DFT results

When K3SbTe3 (P213) is measured, the volume is 40.09 Å³/atom (diffraction). According to r²SCAN+rVV10, K3SbTe3 [P213] has a volume per atom of 39.1 Å³ per atom.